Computed values

[DFT (r2SCAN)] MgRu2Sn (Fm-3m, cubic) (remark: the magnetic order is undecided): net spin moment = 0.14 μB/atom
[a hybrid's calculation of manganese's light (HSE06 ΔSCF on r2SCAN+U's structure, scaled to measurement)] InAlO3 (C2/m): Mn⁴⁺ ²E emission energy = 1.89 eV